DFT results

formula	symmetry	system	method	remark	result	lab value
ordered Cu$_3$Sn$_{0.5}$Ge$_{0.5}$	No. 25	-	r2SCAN	doubtful: it includes the strain energy of another functional's geometry	ΔE$_f$ 0.03 eV atom⁻¹	-
SnSi$_{11}$	No. 8	-	LAK	-	calculated E$_g$ (direct) 0.545 eV	-
Hg$_3$Mg$_3$Se$_2$Te$_4$	No. 156	-	PBE+D3(BJ)	doubtful: the gap is so narrow that the bands may be crossed or inverted	calculated bandgap 0.14 eV	-
GeSi$_{13}$	No. 160	-1% biaxial strain in the (0001) plane	Tersoff (force field)	-	elastic strain energy 2.702 meV per atom; direction-averaged in-plane stress σ$_{ip}$ (positive for tension) -2.168 GPa	-
CoFeF4	Cmmm	-	SevenNet-0 (machine-learned potential)	-	mean atomic volume 12.5 Å³ per atom	-
Ga$_3$InSe$_3$S	No. 156	+1.5% uniaxial strain along [0001]	LDA	-	mean atomic volume 24.2 Å³ per atom	-
CoGe$_2$	No. 64	at 4 GPa	PBEsol	-	cell parameter a 10.69 Å; unit-cell parameter b 5.551 Å; c 5.552 Å; ρ 8.238 g/cm3; mean nearest-neighbour (NN) spacing 2.423 Å; shortest Ge nearest-neighbour distance 2.418 Å	CoGe2 (face-centered orthorhombic) at ambient pressure: density = 7.5 g/cm³
4H-ZnS	-	started as P63mc (form 1)	SevenNet-l3i5+D3(BJ) (machine-learned potential)	-	Hill shear modulus 29.18 GPa; Young's modulus E in the Hill approximation 77.63 GPa; stiffness matrix element C11 117.6 GPa; stiffness matrix element C12 62.06 GPa; stiffness matrix element C13 47.66 GPa; stiffness matrix element C33 135.2 GPa	ZnS (phase not stated): Young's modulus = 74.5 GPa (FLIR grade); ZnS (sphalerite, F-43m): shear modulus = 32.3 GPa (isotropic polycrystalline average)
MgHg3Zn4S8	Pm	+2.25% uniaxial strain along [100]	SevenNet-0 (machine-learned potential)	-	elastic strain energy 1.994 meV per atom; uniaxial normal stress (compression negative) 1.243 GPa	-
TaTiC$_2$	No. 123	-	PBEsol	-	mean atomic volume 10.5 Å³ per atom	-
hcp Pt	-	+4.5% biaxial strain in the (0001) plane	EAM (force field)	-	mean atomic volume 15.5 Å³ per atom	unstrained Pt (Fm-3m): volume = 15.09 Å³/atom (diffraction)
SiS$_2$	-	two-dimensional (2D) nanosheet	PBEsol	-	CBM depth below vacuum 3.95 eV	-
TiZrSn$_2$O$_6$	No. 160	-	PBE	doubtful: it includes the strain energy of another functional's geometry	ΔE$_f$ -2.37 eV atom⁻¹	-
AlGa$_2$ScO$_6$	No. 146	-	MACE-MPA-0 (machine-learned potential)	-	stiffness matrix element C44 77.87 GPa	-
SnSi$_3$C$_2$Ge$_2$	No. 6	+4.5% shear strain between [001] and [010]	GFN1-xTB (tight binding)	-	mean density of states in a window of roughly ±0.2 eV centred on E$_F$ 0.258 states/eV per atom; elastic strain energy 9.720 meV per atom; shearing stress 2.018 GPa	-
PdCrO2	C2/m	+1.5% uniaxial strain along [010]	LDA	-	cell parameter a 4.715 Å; unit-cell parameter b 2.932 Å; c 6.203 Å; ρ 7.588 g/cm3; mean nearest-neighbour (NN) spacing 1.941 Å; shortest Cr nearest-neighbour distance 1.928 Å	-
SnVCaO$_5$	No. 15	-	PBE+U	-	cell parameter a 7.077 Å; unit-cell parameter b 9.288 Å; c 7.377 Å; interaxial angle β in the conventional cell 114.8 deg	-
FeCuF$_4$	No. 65	-	PBEsol	-	ΔE$_f$ -1.77 eV atom⁻¹	-
ordered Sn$_{0.5}$Ge$_{0.5}$Se	No. 26	-0.5% biaxial strain in the (001) plane	HSE06@PBE	-	calculated bandgap 1.04 eV	-
Hf3ZrSe5Te3	Pm	-1.5% biaxial strain in the (001) plane	PBE+D3(BJ)	-	elastic strain energy 3.902 meV per atom; direction-averaged in-plane stress σ$_{ip}$ (positive for tension) -1.619 GPa	-
AlScO$_3$	No. 161	+3% biaxial strain in the (0001) plane, other dimensions held	rigid-ion Morse (force field)	-	elastic strain energy 29.67 meV per atom; direction-averaged in-plane stress σ$_{ip}$ (positive for tension) 14.59 GPa	-
ZrTi3NbN5	I4mm	-1.5% biaxial strain in the (001) plane	PBE	-	strain perpendicular to the (001) plane 0.763 %	-
Sr2TiRuO6	I4/m	+2.4% biaxial strain in the (001) plane	PBE	-	cell parameter a 5.707 Å; c 7.794 Å; ρ 5.498 g/cm3; mean nearest-neighbour (NN) spacing 2.135 Å; shortest Ti nearest-neighbour distance 1.930 Å; longest Ti–neighbour distance in the first coordination sphere 2.013 Å	-
Ge$_2$ZrTiO$_6$	No. 123	-	r2SCAN	-	ΔE$_f$ -2.15 eV atom⁻¹	-
AlB$_7$P$_8$	No. 44	at 1 GPa	optB88-vdW	-	mean atomic volume 17.0 Å³ per atom	-
GeSc$_2$Te$_4$	No. 66	-	TPSS	doubtful: the gap is so narrow that the bands may be inverted	electron band mass 0.34 m_e	-
sudovikovite (PtSe$_2$)	-	-	LDA	-	lowest zone-center optical phonon frequency (negative if imaginary) 160.1 cm⁻¹	-
alpha-Sn	Fd-3m	-	PBEsol	-	mean atomic volume 35.0 Å³ per atom	volume = 34.19 Å³/atom (diffraction)
BaTiS3	Amm2	-	MACE-MPA-0 (machine-learned potential)	-	mean atomic volume 22.9 Å³ per atom	BaTiS3 (P63/mmc): volume = 22.92 Å³/atom (diffraction)
BC$_2$P	No. 17	-1.2% uniaxial strain along [100]	PBE	-	mean atomic volume 8.3 Å³ per atom	-
GeO$_2$	No. 56	+1.5% biaxial strain in the (001) plane	rigid-ion Morse (force field)	-	mean atomic volume 17.0 Å³ per atom	unstrained GeO2 (P42/mnm): volume = 9.21 Å³/atom (diffraction)
Mo$_2$W$_2$Se$_3$Te$_5$	No. 156	-0.8% biaxial strain in the (0001) plane	GLLB-SC	-	reciprocal of the direction-averaged inverse hole effective mass 0.727 m_e	-